Calculated properties

r²SCAN gives a film with its surfaces parallel to the (10-10) planes of Zn3PtY3Si2 (~12 Å thick, indexed on the ordered crystal's axes, outermost Y replaced by Lu) an electronic DOS in a window of about ±0.2 eV centered on the Fermi energy of 0.402 states/eV per atom.
HSE06 predicts that the (100) surface of TaWN (P4/nmm) (4.6 Å film) has an electronic DOS in a window of about ±0.2 eV centered on the Fermi energy of 0.468 states/eV per atom.
LDA predicts that MnHgTe2 (R-3m) has an electronic DOS in a window of about ±0.2 eV centered on the Fermi energy of 0.375 states/eV per atom, a ⟨vF⟩ of 6.165 10⁵ m/s, a spin polarisation of the electronic states near the Fermi level of 34.31 % and a highest spin moment of any atom of 3.629 Bohr magnetons.
r²SCAN gives the (101) surface of Ta5Cu4Ge4 (I4/m) (6.9 Å film) an electronic DOS in a window of about ±0.2 eV centered on the Fermi energy of 0.475 states/eV per atom.
optPBE-vdW gives ErTiGe (P4/nmm) an electronic DOS in a window of about ±0.2 eV centered on the Fermi energy of 3.239 states/eV per atom, a spin polarisation of the electronic states near the Fermi level of -73.72 % and a highest spin moment of any atom of 2.485 Bohr magnetons. When it is measured, the ordered moment is 8.6 μB (for Er, 2 K, neutron powder diffraction).
PBEsol gives the (1 0 0) NiLaSiN surface (P4/nmm, #129) (5.7 Å thick film) an electronic DOS in a window of about ±0.2 eV centered on the Fermi energy of 0.470 states/eV per atom.
LDA gives ScAlGe (I4/mmm) an electronic DOS in a window of about ±0.2 eV centered on the Fermi energy of 0.423 states/eV per atom.
HISS predicts that the (1 1 1) Ir3Cr surface (Pm-3m, #221) (6.5 Å thick film) has an electronic DOS in a window of about ±0.2 eV centered on the Fermi energy of 0.505 states/eV per atom and a highest spin moment of any atom of 3.562 Bohr magnetons.
LDA predicts that the (1 1 0) Al2CuNi3 surface (P4/mmm, #123) (4.1 Å thick film) has an electronic DOS in a window of about ±0.2 eV centered on the Fermi energy of 0.541 states/eV per atom.
LDA predicts that the (10-10) Ti5Zr surface (P-62m, #189) (17.7 Å thick film) has an electronic DOS in a window of about ±0.2 eV centered on the Fermi energy of 1.441 states/eV per atom.
PBEsol predicts that MnIr2Te6 (C2/m, #12) has an electronic DOS in a window of about ±0.2 eV centered on the Fermi energy of 0.455 states/eV per atom, a spin polarisation of the electronic states near the Fermi level of -35.36 %, a G_VRH of 48.83 GPa, a VRH Young's modulus of 119.7 GPa, a highest spin moment of any atom of 2.058 Bohr magnetons and a Voigt-Reuss-Hill Poisson ratio ν_VRH of 0.226.
vdW-DF-C09 predicts that an atomically thin sheet of ScHCl (R-3m, #166) (1-layer-thick film) has an electronic DOS in a window of about ±0.2 eV centered on the Fermi energy of 0.207 states/eV per atom.
HSE06 predicts that the (1 1 0) GaAuZr surface (Pnma, #62) (5.2 Å thick film) has an electronic DOS in a window of about ±0.2 eV centered on the Fermi energy of 0.417 states/eV per atom.
PBEsol gives the (010) surface of Fe3Si4 (C2/m) (7.2 Å film) an electronic DOS in a window of about ±0.2 eV centered on the Fermi energy of 0.869 states/eV per atom, a spin polarisation of the electronic states near the Fermi level of -19.19 % and a highest spin moment of any atom of 1.721 Bohr magnetons.
r²SCAN+rVV10+SOC predicts that ZrNbAlC (P-3m1) has an electronic DOS in a window of about ±0.2 eV centered on the Fermi energy of 0.328 states/eV per atom.
TM predicts that the (1 0 0) Hf2ScSi2 surface (P4/mbm, #127) (10.5 Å thick film) has an electronic DOS in a window of about ±0.2 eV centered on the Fermi energy of 1.055 states/eV per atom.